Computed values

With PBEsol, we obtain for Al2Cu (I41/amd) a volume per atom of 14.8 Å3/atom. When Al2Cu (I4/mcm) is measured, the volume is 14.96 Å³/atom (diffraction).

With G0W0+BSE, we obtain for C₆H₃Cl₃ (C2/c) (under biaxial strain of -2.4% in the (001) plane, other dimensions fixed) a binding energy of the first direct exciton of 1.714 eV and a n_BSE(589 nm) of 1.788.